Computed values

PBEsol predicts that rhombohedral ScTiN2 in #166 has a density of states within about 0.4 eV of the Fermi level of 0.297 states/eV per atom. r²SCAN predicts that a neutral vacant silicon site (site 1 of 2) in monoclinic HfGe2Si3N8 in #5 (28-atom supercell, referenced to the pure elements) (remark: doubtful) has a formation energy of 6.9 eV. LDA gives tetragonal ordered LiAl0.5Ga0.5Te2 in #82 a hole mass (harmonic mean over directions) of 0.371 m_e. PBE gives Ga substituting for Pt in NiAs-type PtSb in P63/mmc (1 in 16) a substitution energy of 0.8 eV. PBE predicts that orthorhombic ScPb2NbO6 in #38 has a lattice constant a of 8.110 Å, a lattice constant b of 5.889 Å and a lattice constant c of 6.023 Å. HSE06@PBE predicts that the (111) surface of Cs2ZrI6 in Fm-3m (13.3 Å film) has an electron affinity of 3.1 eV. LDA gives a neutral vacant ruthenium site in tetragonal TiRuO4 in #113 (24-atom supercell, referenced to the pure elements) (remark: doubtful: it includes the strain energy of another functional's geometry) a formation energy of 4.8 eV. LDA predicts that trigonal In3Ga2AlP6 in #156 has a formation energy of -0.3 eV per atom. rVV10 predicts that arsenic at the selenium position in rhombohedral GeSb2SeTe3 in #160 (ε_biaxial = -1.5%, strain plane (0001) in the ordered-cell basis, doping level 1/4) has a substitution energy of 0.4 eV. PBE gives zinc-blende ZnTe a highest zone-centre vibration of the computed cell of 174.2 cm⁻¹. PBE0@PBE predicts that rhombohedral Li2ZrMoO6 in #146 has a calculated widest gap near the Fermi level of 5.740 eV and a calculated gap between filled and empty levels of 5.740 eV. HSEsol gives a (0001)-oriented 4H-germanium surface in #194 (H-terminated 20.0 Å slab) a calculated smallest direct gap of 0.584 eV. r²SCAN predicts that orthorhombic TaNb2N3 in #38 has a volume of 11 Å³ per atom. r²SCAN gives the (001) surface of Sr2PdO3 in Immm (19.1 Å film) an electron affinity of 2.4 eV. HSE06@PBE gives a (10-10)-oriented hexagonal MgLiP surface in #189 (5.7-Å-thick slab) an ionization energy of 4.4 eV. HSE06@PBE predicts that carbon at the nitrogen position in cubic germanium nitride in #220 (6.25% C doping) has a calculated widest gap near the Fermi level of 2.169 eV, a calculated gap between filled and empty levels of 2.169 eV, a net spin moment of the cell of 1 μB and a largest spin moment on one atom of 0.236 μB. revTPSS gives a neutral Mg vacancy (6-fold site) in Mg2SiGeO6 in Cm (30-atom cell, from the pure elements) (remark: doubtful: it includes the strain energy of another functional's geometry) a formation energy of 8.2 eV. SevenNet-l3i5 (machine-learned potential) predicts that the (10-10) surface of TiMoN2 in P-3m1 (7.4 Å film) has a surface energy of 1.6 J/m². PBEsol gives orthorhombic ordered Sn0.5Ge0.25Si0.25O2 in #35 a volume of 10 Å³ per atom. PW91 predicts that a two-dimensional crystal of rhombohedral Hf2TiSe6 in #148 (1 ML) has an electron affinity of 5.3 eV. PBE gives a (11-20)-oriented rhombohedral ordered In0.5Ga0.25Al0.25N surface in #160 (8.3-Å-thick slab) an electron affinity of 4.5 eV. PBEsol gives the (11-20) surface of K4ZnAs2 in R-3m (5.7 Å film) a surface energy of 0.3 J/m². r²SCAN predicts that a (10-10)-oriented hexagonal TiReSi surface in #189 (13.7-Å-thick slab) (remark: doubtful: it includes the strain energy of another functional's geometry) has a surface energy of 3.0 J/m². SevenNet-l3i5 (machine-learned potential) gives monoclinic Ni3Sn4 in #12 a volume of 18 Å³ per atom. Experimentally, it has a volume of 17.86 Å³/atom (diffraction).